Simulation summary

1. Ge2LaZn2 (No. 12): DFT (PBEsol) E_form -0.50 eV/atom
2. CdCu2GeS2Te2 (No. 42): LAK (remark: doubtful: it includes the strain energy of another functional's geometry) E_form -0.37 eV/atom
3. PtS6SnTi (No. 146), under biaxial strain of -2.4% in the (0001) plane: SevenNet-0+D3(BJ) (machine-learned potential) (remark: doubtful: it relaxed to a cell whose proportions differ from the given one's by over 8%) volume 18.7 Å³ per atom
4. HfMoNb2O6 (No. 146): PET-OMat-S (machine-learned potential) (remark: doubtful: it relaxed to a cell whose proportions differ from the given one's by over 8%) minimum optical phonon frequency ω_min at the Γ point (imaginary modes negative) 103.4 1/cm
5. Sr2AgAuPd2Si4 (C222): HSE06 hybrid DFT minimum optical phonon frequency ω_min at the Γ point (imaginary modes negative) 57.01 1/cm
6. Cr4Nb2W3 (No. 164): SevenNet-0 (machine-learned potential) stiffness matrix element C44 40.44 GPa, Poisson's ratio (Hill) 0.438, polycrystalline P-wave velocity 5.082 km/s, transverse elastic wave velocity in the polycrystal 1.687 km/s, elastic Debye temperature θD 234.2 K
7. CdHg2STe2 (No. 21): HISS volume 28.0 Å³ per atom
8. MgSe3Te2Zn4 (No. 160): DFT (PBEsol) stiffness matrix element C13 32.75 GPa, stiffness matrix element C33 96.60 GPa, stiffness matrix element C44 17.64 GPa, Poisson's ratio (Hill) 0.319, polycrystalline P-wave velocity 4.050 km/s, transverse elastic wave velocity in the polycrystal 2.087 km/s
9. AgAlO8Se2 (No. 12): DFT (PBEsol) volume 13.2 Å³ per atom
10. TaMnIrAl (F-43m), +0.75% uniaxial strain along [111]: DFT-LDA volume 13.6 Å³ per atom
11. Br5K2STa (No. 107): DFT (PBEsol) (remark: doubtful) CBM effective mass 0.96 m_0
12. Hf2Se2TaTe4 (No. 156): DFT-LDA density of states within about 0.2 eV of the Fermi energy 0.402 states/eV per atom
13. cubic perovskite BaMoO3 (Pm-3m), -1% uniaxial strain along [001]: OFR2 volume 13.0 Å³ per atom
14. I2Sn3Te2 (No. 12): rVV10 CBM effective mass 0.20 m_0
15. Cs2LiAlF6 (P-3m1): r2SCAN meta-GGA E_form -3.46 eV/atom
16. fergusonite LaNbO4 (No. 15), -1.6% strain applied along the [001] axis: r2SCAN meta-GGA a-axis length 7.318 Å, b-axis length 11.57 Å, c-axis lattice parameter 5.154 Å, mass per unit volume 5.900 g/cm3, nearest-neighbor distance averaged over all atoms 1.973 Å, minimum distance from Nb to its nearest neighbors 1.852 Å; vs experimental value: LaNbO4 (C2/c): a = 7.358, b = 11.538, c = 5.213 Å (single crystal, single-crystal X-ray diffraction, on the paper's own axes); unstrained LaNbO4 (monoclinic, C2/c): density 5.906 g/cm³ (powder, X-ray density, XRD unit cell)
17. Ag2CdS4Sn (No. 121): HSE06 hybrid DFT calculated band gap 1.40 eV
18. Ta2RhNiCu2Al2 (P-4m2): SG4 volume 13.8 Å³ per atom
19. HfMgO5Si (No. 15): HSE06 hybrid DFT calculated minimum vertical band gap 6.348 eV
20. Au2Pd3Ti (No. 65): EAM (force field) (remark: without LO-TO splitting) highest phonon wavenumber at q = 0 (without LO–TO splitting) 230 1/cm
21. Mg2Zn2S3Te (P3m1), at 6 GPa: SCAN volume 21.3 Å³ per atom
22. Li5Mn (No. 65): PBEsol+DMFT (remark: not the ground state) largest long-lived d-shell local moment in the paramagnetic state 3.900 μ_B, maximum short-time (τ = 0) d-shell moment 3.928 μ_B
23. AuSb (No. 139): HSE06 hybrid DFT density of states within about 0.2 eV of the Fermi energy 0.375 states/eV per atom, average Fermi velocity 11.24 10⁵ m/s
24. AlCdSSb (No. 160): PET-OMAD-S (machine-learned potential) incompressibility 52 GPa